First-principles data

r²SCAN gives WFe3 (P63/mmc) (no spin) a density ρ of 12.85 g cm⁻³, an atomisation energy per atom of 4.99 eV/atom and a D(EF) of 1.536 per eV per atom. DD-r2SCANH with spin-orbit coupling predicts that Tl6Si2O7 (P-3) has a DD-r²SCANH Eg(min. direct) − Eg(fundamental) of 0.03 eV. r2SCAN+rVV10 predicts that IrSe₅W (P1̄) has an average volume per atom of 21.4 Å3/atom. r²SCAN predicts that PtRh₂Sn (Pmmn) has a bulk modulus K of 219 GPa. r2SCAN+rVV10 gives InPt₂Sb (Pmn2₁) a density ρ of 13.46 g cm⁻³, an energy relative to competing phases of 70 meV/atom, an atomisation energy per atom of 4.91 eV/atom and a D(EF) of 0.25 per eV per atom. r2SCAN+U gives KNa2Tl5Co4W4O20 (P1) an E(lowest collinear) − E(spin spiral) of 3.3 meV per magnetic atom, a twist rate of the spin spiral of 303 ° per nm and a spin-spiral period of 12 Å. r²SCAN gives SrO2 (P1) a density ρ of 4.37 g cm⁻³, an energy relative to competing phases of 224 meV/atom and an atomisation energy per atom of 4.37 eV/atom. Measurements on SrO2 (tetragonal, I4/mmm) find a density of 4.78 g/cm³ (298 K). r2SCAN+U gives La2CuNiO5 (P2/c) a density ρ of 6.80 g cm⁻³ and an energy relative to competing phases of 71 meV/atom. r2SCAN+rVV10 predicts that Bi₂NP (P1) has a density ρ of 7.86 g cm⁻³, an energy relative to competing phases of 78 meV/atom, an atomisation energy per atom of 3.47 eV/atom and a D(EF) of 0.05 per eV per atom. r2SCAN+rVV10 gives zinc-blende cadmium monoxide a bulk modulus K of 111 GPa. Experimentally, CdO (Fm-3m) has a bulk modulus of 150 GPa (powder, high-pressure X-ray diffraction). GGA-PBEsol gives CuLi₂N₂NiSr (I4̄m2) a heat of formation of -0.45 eV/atom. r²SCAN predicts that TmY3Se3S3 (I213) has a density ρ of 4.74 g cm⁻³ and an energy relative to competing phases of 21 meV/atom. the relaxation of a second structure type (r2SCAN+rVV10) predicts that lithium astatide (F4̄3m) has a change in DFT band gap on transformation to the rock-salt structure of -0.19 eV and a ΔV/V0 (original phase → B1) of -16.9 %. r²SCAN predicts that AuGeV₂ (Pmmn) has a density ρ of 10.13 g cm⁻³, an energy relative to competing phases of 45 meV/atom, an atomisation energy per atom of 4.44 eV/atom and a D(EF) of 0.46 per eV per atom. r2SCAN+rVV10 gives BiCGaO₅ (P2₁/c) an average volume per atom of 11.2 Å3/atom. r2SCAN+rVV10 predicts that O₅Sc₂Sn (P1̄) has a theoretical smallest direct gap of 3.80 eV. r²SCAN predicts that H₁₃Sr₂Th₄ (Pmm2) has a heat of formation of -0.60 eV/atom. r²SCAN gives CdPt₄Th₅ (P4/mbm) an average volume per atom of 25.0 Å3/atom. PBEsol+DMFT at 600 K with a fixed double counting gives Be₃Mn (P4̄m2) a magnetic-ion PDOS normalized to the total DOS at the poorer DMFT gap edge (0 when the gap is absent or determined by a wide band) of 0.00 % and a DMFT lasting moment m averaged over the Mn sites of 1.39 μB. r²SCAN predicts that InS₅TaTl₂ (Pc) has a magnetic moment per atom of 0.00 μB per atom. r2SCAN+rVV10 gives Al₅PSb₄ (Pna2₁) a magnetic moment per atom of 0.00 μB per atom. r²SCAN predicts that GeHfMn(013) (Pnma) has a vacuum work function of 4.07 eV. r²SCAN predicts that AlC₂Cr₂Ta (P6₃/mmc) has an average volume per atom of 11.8 Å3/atom. r²SCAN gives LiBe3BO5 (Pmn21) a shear modulus of 145 GPa and a Young's modulus of 352 GPa.